TaS2, sheet, on the lattice of TaSe2
functional: DFT (PBEsol)
electron work function: 5.13 eV

ZrZn3 in Pm-3m, #221
functional: DFT (PBE)
remark: without LO-TO splitting
highest phonon wavenumber at q = 0 (without LO–TO splitting): 203 cm⁻¹

Cu4SnSiO8 in F-43m, #216
functional: DFT (PBE)
density of states within about 0.4 eV of the Fermi energy: 0.580 states/eV per atom
spin polarisation near the Fermi level: -80.70 %
maximum spin magnetic moment on a single atom: 0.602 μ_B

Mg2SnSe3 in Immm, #71
functional: DFT (PBEsol)
ρ: 4.945 g/cc
avg. NN distance rNN: 2.747 Å
lattice constant a: 3.964 Å
lattice parameter b: 5.717 Å
unit-cell edge length c: 11.98 Å
average distance from the Se site to its 6 nearest neighbors: 2.831 Å

SnZn6O7 in Imm2, #44
functional: MACE-MPA-0 (machine-learned potential)
formation energy: -1.46 eV per atom

Heusler MnCo2Si in Fm-3m
functional: DFT-LDA
density of states within about 0.2 eV of the Fermi energy: 0.359 states/eV per atom
⟨vF⟩: 4.499 10⁵ m/s
spin polarisation near the Fermi level: 66.52 %
maximum spin magnetic moment on a single atom: 2.800 μ_B
lab value: ordered moment = 3.6 μB (L21, for Mn)

Cu3TaSe4 in P-43m, #215
functional: DFT (PBEsol)
polycrystalline shear modulus in the Voigt-Reuss-Hill approximation: 24.46 GPa
VRH-averaged elastic modulus E: 60.71 GPa
C11: 83.64 GPa
C12: 16.76 GPa
C44: 19.81 GPa

Pb2ZrTiO6 in Fm-3m, #225
functional: DFT (PBEsol)
remark: doubtful
average electron effective mass: 0.71 m₀

Ni2GaBi in Pmn21
functional: DFT (PBEsol)
density of states within about 0.2 eV of the Fermi energy: 0.614 states/eV per atom

TlAlO2 in Fd-3m, on the lattice of CsAlO2
functional: DFT (PBEsol)
minimum optical phonon frequency ω_min at the Γ point (imaginary modes negative): -152.1 cm⁻¹
⟨ε∞⟩: 5.310
orientationally averaged refractive index in the long-wavelength limit: 2.304
birefringence (ne − no): 0.000

Be2TiGeO6 in R3
functional: DFT (PBE)
ρ: 3.924 g/cc
avg. NN distance rNN: 1.661 Å
lattice constant a: 4.844 Å
unit-cell edge length c: 14.65 Å
average distance from the Be site to its 6 nearest neighbors: 2.208 Å

AgTaO3 in R-3c, #167, +0.75% uniaxial strain along [0001]
functional: DFT (PBEsol)
mean transverse normal strain: -0.269 %

Fe7Co in C2/m, #12
functional: MACE-MPA-0 (machine-learned potential)
minimum optical phonon frequency ω_min at the Γ point (imaginary modes negative): 117.0 cm⁻¹

Sn2CGe in R3m, #160, -1% uniaxial strain along [1-100]
functional: DFT-LDA
atomic volume: 21.7 A^3/atom

Fe2NiSi in F-43m, at 10 GPa
functional: PET-OMat-S (machine-learned potential)
atomic volume: 10.7 A^3/atom

CaAgO2 in Cmme, #67, -1.2% uniaxial strain along [001]
functional: DFT (PBEsol)
longest Ag bond length in the first coordination shell: 2.265 Å
mean transverse normal strain: 0.312 %

wurtzite CdTe
functional: PBE+D3(BJ)
remark: without LO-TO splitting
highest phonon wavenumber at q = 0 (without LO–TO splitting): 147 cm⁻¹
lab value: CdTe (F-43m): highest zone-centre phonon = 141 cm⁻¹ (Raman scattering)

PtNiGeSi in Pmn2_1, #31, +1.5% shear strain between [100] and [010]
functional: DFT-LDA
computed band gap: 0.00 eV

Pt2LiAg3H4 in C2
functional: DFT (PBEsol)
atomic volume: 11.1 A^3/atom

Pt in Im-3m
functional: GFN1-xTB (tight binding)
atomic volume: 17.2 A^3/atom
lab value: Pt (Fm-3m): volume = 15.08 Å³/atom (diffraction)

Fe3Pb in Fm-3m, #225
functional: DFT (PBE)
net spin moment: 1.74 μ_B/atom

In4AsSb3 in P-4m2, #115
functional: WC
computed band gap: 0.00 eV

Bi-I, -1.5% biaxial strain in the (0001) plane
functional: DFT (PBEsol)
remark: without LO-TO splitting
highest phonon wavenumber at q = 0 (without LO–TO splitting): 99 cm⁻¹
lab value: unstrained Bi (rhombohedral, R-3m): highest zone-centre phonon = 90 cm⁻¹ (single crystal, 300 K, Raman scattering)

Cd2Os2O7 in Fd-3m, -1% uniaxial strain along [111]
functional: DFT (PBEsol)
computed band gap: 0.00 eV
lab value: unstrained Cd2Os2O7 (pyrochlore, Fd-3m): band gap = 0.08 eV (resistivity)

CsCuO2 in Cmcm, #63, +0.75% biaxial strain in the (001) plane
functional: DFT (PBEsol)
remark: without LO-TO splitting
highest phonon wavenumber at q = 0 (without LO–TO splitting): 656 cm⁻¹

hexagonal MgB2
functional: rev-vdW-DF2
atomic volume: 9.7 A^3/atom
lab value: volume = 9.68 Å³/atom (diffraction)

MgZn4O5 in Cm, #8, -2.4% biaxial strain in the (100) plane
functional: DFT (PBE)
longest Zn bond length in the first coordination shell: 2.000 Å
lattice strain Δd/d0 of the (100) planes: 2.535 %

antimonselite (Sb2Se3), -0.75% biaxial strain in the (100) plane
functional: MACE-MPA-0+D3(BJ) (machine-learned potential)
energy difference ΔE with respect to the unstrained lattice: 0.564 meV per atom
mean in-plane stress (negative in compression): -0.444 GPa

Cd4SSe3 in Cm, #8, +1% uniaxial strain along [010]
functional: AM05
energy difference ΔE with respect to the unstrained lattice: 0.377 meV per atom
uniaxial tensile stress (negative in compression): 0.461 GPa

Li2BiNbO6 in R-3
functional: PBE0
computed minimum direct band gap: 3.886 eV

LaY2LuO6 in Pm, #6, +2.25% shear strain between [001] and [010]
functional: DFT (PBEsol)
energy difference ΔE with respect to the unstrained lattice: 1.121 meV per atom
shear stress τ: 1.163 GPa

C, nanosheet, +2% uniaxial strain in its plane, at right angles to a shortest lattice vector
functional: GFN1-xTB (tight binding)
remark: without LO-TO splitting
highest phonon wavenumber at q = 0 (without LO–TO splitting): 1481 cm⁻¹